| compound | symmetry | system | lab value | functional | remark | result |
|---|---|---|---|---|---|---|
| Pb2TiFeO6 | P4/mmm, #123 | - | - | hybrid DFT (HSE06) | - | maximum atom-resolved spin moment 3.414 Bohr magnetons |
| GdCo9Cd2 | R-3m | - | - | PBE+U | - | maximum atom-resolved spin moment 7.040 Bohr magnetons |
| V2Ni2O3F9 | C2, #5 | - | - | PBE+U | - | maximum atom-resolved spin moment 1.850 Bohr magnetons |
| LiV2O4 | P2/m, #10 | - | - | DFT (PBE) | - | maximum atom-resolved spin moment 1.495 Bohr magnetons; energy per atom referenced to the P21/m structure 11.89 meV atom⁻¹ |
| RbLiMnO2 | C2/m, #12 | - | - | DFT (r2SCAN) | - | maximum atom-resolved spin moment 4.300 Bohr magnetons |
| V2Se3Te | - | sheet | - | hybrid DFT (HSE06) | doubtful: the run may have ended in a false, metastable or unconverged electronic or spin state | maximum atom-resolved spin moment 1.649 Bohr magnetons |
| BiRuLa2O6 | R3, #146 | pressure: 7.5 GPa | - | hybrid DFT (HSE06) | - | maximum atom-resolved spin moment 0.810 Bohr magnetons |
| Hf2TiVO8 | P2 | -1.2% uniaxial strain along [010] | - | DFT (PBEsol) | - | maximum atom-resolved spin moment 0.934 Bohr magnetons; E_strained − E_unstrained 0.831 meV atom⁻¹; uniaxial tensile stress (negative in compression) -1.676 GPa |
| ZnMn2O4 | Imma, #74 | (001)-plane biaxial strain: -1% | - | DFT (PBE) | - | maximum atom-resolved spin moment 4.063 Bohr magnetons |
| Ge2MoCrTe6 | - | isolated sheet, biaxial strain ε_∥ = +2% | - | DFT (PBEsol) | - | maximum atom-resolved spin moment 3.284 Bohr magnetons |
| Ca2Mn3O8 | C2/m, #12 | - | ordered moment = 2 μB (for Mn, 4 K, neutron powder diffraction) | DFT (PBEsol) | - | maximum atom-resolved spin moment 2.424 Bohr magnetons |
| NiPS3 | C2/m | +0.75% biaxial strain in the (001) plane | unstrained NiPS3 (monoclinic layered honeycomb, C2/m): ordered moment = 1.05 μB (for Ni, quoted from earlier experiment) | DFT (LDA) | - | maximum atom-resolved spin moment 1.038 Bohr magnetons |
| K4Ni2O5 | P2_1/c, #14 | - | - | DFT (r2SCAN) | - | maximum atom-resolved spin moment 1.740 Bohr magnetons |
| InCrO3 | R3c | +2% biaxial strain in the (11-20) plane | unstrained InCrO3 (Pnma): ordered moment = 2.5 μB (for Cr, 1.5 K, neutron powder diffraction) | hybrid DFT (HSE06) | - | maximum atom-resolved spin moment 2.903 Bohr magnetons |
| LuVO3 | Pm-3m | on the lattice of LaVO3 | unstrained LuVO3 (distorted perovskite, Pnma): ordered moment = 1.18 μB (for V, 4.2 K, neutron diffraction) | TPSS | doubtful | maximum atom-resolved spin moment 1.676 Bohr magnetons |
| VPBr | - | isolated sheet, biaxial strain ε_∥ = -1% | - | hybrid DFT (HSE06) | doubtful: the run may have ended in a false, metastable or unconverged electronic or spin state | maximum atom-resolved spin moment 0.935 Bohr magnetons |
| CrFeO3 | R3c, #161 | (0001)-plane biaxial strain: +1% | - | DFT (PBE) | - | maximum atom-resolved spin moment 3.653 Bohr magnetons; E_strained − E_unstrained 1.895 meV atom⁻¹; mean in-plane stress (negative in compression) 3.297 GPa |
| Mn3NiSi2O8 | Imma, #74 | - | - | DFT (r2SCAN) | - | maximum atom-resolved spin moment 4.550 Bohr magnetons |
| BiFe2SbO6 | Cm | - | - | DFT (LDA) | - | maximum atom-resolved spin moment 3.473 Bohr magnetons |
| CrTaO4 | Cmmm | -3% biaxial strain in the (001) plane | - | hybrid DFT (HSE06) | - | maximum atom-resolved spin moment 2.867 Bohr magnetons |
| KNaFeF4 | I4mm, #107 | pressure: 3 GPa | - | DFT (PBEsol) | - | maximum atom-resolved spin moment 3.225 Bohr magnetons |
| Co3NiV8 | Pm-3m, #221 | - | - | revPBE | doubtful | maximum atom-resolved spin moment 0.003 Bohr magnetons |
| tolbachite (CuCl2) | C2/m | - | ordered moment = 0.5 μB (for Cu, at 2 K, by neutron diffraction, on a powder) | DFT (r2SCAN) | - | maximum atom-resolved spin moment 0.563 Bohr magnetons |
| CdMnTe2 | Cm, #8 | uniaxially strained by +3% along [100] | - | DFT (PBE) | - | maximum atom-resolved spin moment 4.169 Bohr magnetons; E_strained − E_unstrained 3.576 meV atom⁻¹; uniaxial tensile stress (negative in compression) 1.129 GPa |